First-principles data

a Pourbaix diagram (r²SCAN+U, with tabulated energies of ions and oxides) gives LiYMn3O8 in Cm a max. dissolved or volatilized atom fraction (O and H not counted, pH 14, E = 0.6 to 1.5 V) of 80 %, a V(O-containing solid products)/V(parent) at maximum ΔG$_{pbx}$ over 0.6 to 1.5 V, pH 14 of 0.40 and a highest energy above the Pourbaix hull at pH 14 for potentials from 0.6 to 1.5 V of 0.15 eV per atom.